Formula & Space group & System & Theory & Remark & Result & measured \\
\hline
orthorhombic Bi2SeO6 & Ccce & (110) surface, 10.7 Å thick layer & HISS+SOC & - & ionization potential 7.99 eV & - \\
tetragonal YScGa & P4/nmm & (100) surface, 12.7 Å thick layer & PET-MAD-S 1.6 (machine-learned potential) & - & surface energy 1.29 J/m² & - \\
Ga12Al6ON14As3 & P31m & - & r²SCAN+D4 & - & density of states within about 0.4 eV of the Fermi level 0.136 states/eV per atom & - \\
cubic Ir7Al & Fm-3m & mercury replacing aluminum (Hg(Al)), 1/4 substitution & PBEsol & - & substitution energy 3.59 eV & - \\
tetragonal Nb4Pd5 & I4/mmm & neutral palladium monovacancy (V(Pd)) (next to 6 Nb and 6 Pd), supercell size: 27 atoms, chemical potential limit: Nb-rich & r2SCAN & - & formation energy 1.51 eV & - \\
tetragonal LaCoAl6 & P4/mmm & - & r²SCAN+SOC & - & density of states within about 0.4 eV of the Fermi level 0.380 states/eV per atom & - \\
trigonal Mg3Y3Ir2Al & P31m & cobalt replacing iridium (Co(Ir)), 1/6 substitution & PBEsol & - & substitution energy 1.68 eV & - \\
Hf3TiO8 & P-43m & neutral O interstitial, 24-atom cell & HSE06 & - & calculated widest gap near the Fermi level 4.922 eV; calculated gap between filled and empty levels 4.922 eV & - \\
tetragonal Ta4Rh5In & P4/mmm & (110) surface, 8.1 Å thick layer & r²SCAN+rVV10+SOC & - & work function 4.61 eV & - \\
trigonal ordered WS0.25Te1.75 & P3m1 & arsenic replacing tellurium (As(Te)) (site 1 of 7), 1/28 substitution & HSE06 & - & calculated gap between filled and empty levels 0.143 eV; largest spin moment on one atom 0.185 μB & - \\
tetragonal CaGa2SiN4 & I-42m & (100) surface, 9.8 Å thick layer & HISS+SOC & - & calculated band gap 2.10 eV & - \\
Mn3FeNi2 & P4/mmm & - & PBEsol & - & density of states within about 0.2 eV of the Fermi level 0.955 states/eV per atom; spin polarisation near the Fermi level 7.55 %; shear modulus (Hill average) 68.40 GPa; Young's modulus (Hill average) 182.5 GPa; elastic constant C11 219.6 GPa; elastic constant C12 185.1 GPa & - \\
cubic cobalt disulphide (CoS2) & Pa-3 & (001) surface, 10.8 Å thick layer & PBEsol & - & work function 4.84 eV & - \\
cubic cobalt phosphoselenide (CoPSe) & P2_13 & (001) surface, 8.3 Å thick layer & r²SCAN+rVV10 & - & ionization potential 5.20 eV & - \\
wurtzite CdO & P63mc & (10-10) surface, 12.6 Å film & HSE06 & - & calculated band gap 1.28 eV & bulk CdO (Fm-3m): optical gap 2.5 eV (direct) \\
hexagonal Hf4AuC2S & P-6m2 & - & PBEsol & - & density of states within about 0.4 eV of the Fermi level 0.421 states/eV per atom & - \\
rhombohedral V3Mn4Si & R-3m & tin replacing vanadium (Sn(V)) (8-fold site), 1/12 substitution & r2SCAN & doubtful & density of states within about 0.4 eV of the Fermi level 0.441 states/eV per atom; spin polarisation near the Fermi level -73.26 %; net spin moment of the cell 5.05 μB; largest spin moment on one atom 1.670 μB & - \\
monoclinic Fr2Na3Br5 & C2/m & (100) surface, 13.2 Å thick layer & HSE06 & - & surface energy 0.18 J/m² & - \\
orthorhombic In5AlAs3Sb3 & Amm2 & neutral indium monovacancy (V(In)) (5-fold site), 24 atoms per supercell, pure elements as reference & HSE06 & doubtful: it includes the strain energy of another functional's geometry & formation energy 0.49 eV & - \\
trigonal RbMgCrF6 & P312 & (11-20) surface, 7.8 Å thick layer & r²SCAN+rVV10 & - & electron affinity 4.26 eV & - \\
monoclinic Bi2Se2Te & Cm & - & HSE06+D3 & - & volume 30.7 Å³ per atom & Bi2Se2Te (R-3m): volume 29.43 Å³/atom (diffraction) \\
yttrium monoaluminate perovskite & - & (001) surface, 5.2 Å thick layer & r2SCAN & - & surface energy 1.59 J/m² & - \\
orthorhombic Ti3Pt2NiGe3 & Imm2 & aluminum replacing germanium (Al(Ge)) (next to 2 Ni, 2 Pt and 6 Ti), 1/12 substitution & HSE06 & - & calculated widest gap near the Fermi level 0.882 eV; calculated gap between filled and empty levels 0.000 eV & - \\
cubic MgHfPtPd & F-43m & neutral platinum antisite on the magnesium site (Pt(Mg)), 32 atoms per supercell, pure elements as reference & r2SCAN & - & formation energy 0.17 eV & - \\
LaFeCuAl5 & C2 & - & HSE06 & - & density of states within about 0.4 eV of the Fermi level 0.375 states/eV per atom & - \\
trigonal Rb2RhF6 & P-3m1 & neutral lithium interstitial (Li(i)), 27 atoms per supercell, pure elements as reference & r²SCAN+rVV10 & - & formation energy -4.01 eV & - \\
NbRh & P4/mmm & - & PBEsol & - & density of states within about 0.4 eV of the Fermi level 0.834 states/eV per atom & - \\
tetragonal AgBiOSe & P4/nmm & - & HSE06 & - & volume 19.0 Å³ per atom & - \\
tetragonal Hf3Ge2 & P4/mbm & calcium replacing hafnium (Ca(Hf)) (4-fold site), 1/18 substitution & r2SCAN & - & density of states within about 0.4 eV of the Fermi level 0.566 states/eV per atom & - \\
Mo5WSi2 & P-4m2 & - & r2SCAN & - & volume 14.6 Å³ per atom & - \\
boron monoselenide (BSe) & - & silicon replacing boron (Si(B)) in a sheet, 1/32 substitution & HSE03 & doubtful & electron affinity 3.03 eV & - \\
orthorhombic Al2MnWO8 & Cmmm & - & LDA & - & largest spin moment on one atom 2.585 μB & - \\